According to PET-OMat-S (machine-learned potential), AlInO₄Zn in Imma, orthorhombic has a volume of 11 Å³ per atom.

At the LDA level, ordered GeS₀.₈Se₁.₂ in P-3m1, trigonal (+3.6% biaxial strain in the (0001) plane) shows a volume of 20 Å³ per atom.

According to Tersoff (force field), α-quartz O₂Si has a volume of 14 Å³ per atom. In experiments on it, the volume is 12.56 Å³/atom (diffraction).

At the r2SCAN level, GeSn₂Te₃ in P-3m1, trigonal (-1% biaxial strain in the (11-20) plane) shows a volume of 30 Å³ per atom.

At the PET-OMAD-S (machine-learned potential) level, ordered In₀.₈Al₀.₂P₀.₂Sb₀.₈ in P4mm, tetragonal shows a volume of 26 Å³ per atom.

According to WC, TiMo in Cmmm has a volume of 16 Å³ per atom.

According to CHGNet 0.3.0 (machine-learned potential), diamond-cubic Ge in Fd-3m, cubic has a volume of 24 Å³ per atom. In the lab, Ge (Fd-3m) shows a volume of 22.63 Å³/atom (diffraction).

According to PBE, ordered Sn₀.₈₇₅Ge₀.₁₂₅ in P-43m, cubic (+0.75% biaxial strain in the (110) plane) has a volume of 35 Å³ per atom.